{"formula": "Na₂ThSb₂", "sg": "P3̄m1, no. 164", "xc": "r²SCAN+rVV10, averaged at 300 K", "average effective mass of holes [m_0]": 0.73}
{"formula": "VH₂BO₅", "sg": "Cc, no. 9", "xc": "r2SCAN", "ΔH_f [eV per atom]": -1.99}
{"formula": "Cu₃TaPdTe₄", "sg": "P4̄3m, no. 215", "case": "temperature: 300, bands: hse06, carriers: holes, doping: 19", "xc": "AMSET (r²SCAN's bands fitted to HSE06's, with spin-orbit coupling)", "Seebeck coefficient calculated with AMSET at room temperature and a hole concentration of 10¹⁹ cm⁻³ [μV/K]": 383, "maximum p-type power factor at room temperature from AMSET [μW/(cm K²)]": 65.4, "ZT_max (p-type, T = 300 K, κ_ph assumed)": 1.17}
{"formula": "rhombohedral KAsF₆", "xc": "r2SCAN", "remark": "without LO-TO splitting", "top zone-centre optical mode [1/cm]": 671, "measured": "highest zone-centre phonon = 703 cm⁻¹ (powder, infrared absorption)"}
{"formula": "Lu₅YNiCu₃", "sg": "P4mm, no. 99", "xc": "PBEsol", "lowest Γ-point optical vibrational wavenumber [1/cm]": 36, "frequency of the highest optical mode at q = 0 neglecting LO–TO splitting [1/cm]": 140, "in-phase vibration frequency of Y and its periodic replicas [1/cm]": 93}
{"formula": "Cs₂VOF₅", "sg": "I4mm, no. 107", "xc": "PBEsol", "ΔH_f [eV per atom]": -2.86}
{"formula": "ScNb₄GaSi₃", "sg": "P1̄, no. 2", "xc": "a learned potential, which relaxed it where DFT didn't", "equilibrium volume predicted by a machine-learned interatomic potential [Å³/atom]": 16.31, "formation energy from geometry optimization with a machine learning interatomic potential alone [eV per atom]": -0.691, "MLIP E_hull (MLIP-relaxed structure) [meV per atom]": 35}
{"formula": "NaMgZn3P3", "sg": "R3m", "xc": "PBEsol", "ΔH_f [eV per atom]": -0.39}
{"formula": "CsTl(IO₃)₂", "sg": "R3m, no. 160", "xc": "r2SCAN", "ε_inf": 3.69, "lowest Γ-point optical vibrational wavenumber [1/cm]": 27, "highest zone-centre vibrational frequency including the LO shift [1/cm]": 799}
{"formula": "Ag2MgGeSe4", "sg": "I-42m", "xc": "r2SCAN", "electron effective mass [m_0]": 0.14}
{"formula": "TlLaBrCl₃", "sg": "Pmc2₁, no. 26", "xc": "HSE06", "computed smallest valence-to-conduction band separation at the same k-point [eV]": 4.47}
{"formula": "TaSe₂", "sg": "C2/m, no. 12", "xc": "r2SCAN", "ΔH_f [eV per atom]": -0.92}